crystal; space group; method; atomic volume [Å3/atom]; lab value
Cu6SnO8; Fm-3m; r2SCAN+U; 12.8; -
Be2PH; R-3m; r2SCAN+rVV10; 12.0; -
(PH4)Cl·3HF; P1; r2SCAN+rVV10; 10.6; -
MgTiWO6; P42nm; r2SCAN+U; 10.8; -
Fe2CoCuBe4; P4/mmm; r2SCAN; 9.3; -
AlWO4; Pmn21; r2SCAN+U; 10.9; AlWO4 (C2/m): volume = 9.78 Å³/atom (diffraction)
NiZn2; Cmcm; r2SCAN; 12.2; -
ZnSiSbAs; Cc; HSE06; 24.5; -
CaB4O7; Pmn21; r2SCAN; 8.1; -
Pd5Au6Sb; P4/mmm; r2SCAN; 16.6; -
Li2Ti3Pd2AuIn3; P3m1; HSEsol; 16.6; -
AgAuCl2; R-3m; HSEsol; 25.5; -
Ag2BeSiTeSe3; P1; r2SCAN; 23.7; -
Cs(OF2)(PF6); P-1; r2SCAN+rVV10; 14.9; -
Mg6PN3; Ia-3; r2SCAN; 14.4; -
beryllium molybdate; I-4; r2SCAN; 19.1; -
Cu5Co4AlO10; R-3m; r2SCAN+U; 9.9; -
Mg2SnS4; P2/m; r2SCAN+rVV10; 20.0; -
vanadium difluoride; Pmmn; r2SCAN+U+rVV10; 12.0; VF2 (P42/mnm): volume = 12.44 Å³/atom (diffraction)
Rb2Ba6Pd; P-3m1; optB86b-vdW; 58.7; -
Co3PtGa4; P4/mmm; r2SCAN; 12.5; -
In2TeS5; Pnma; r2SCAN+rVV10; 23.9; -
NaTiPdAgBi2; I212121; r2SCAN; 23.1; -
Mg2Ti2XeF14; P-1; r2SCAN; 15.2; -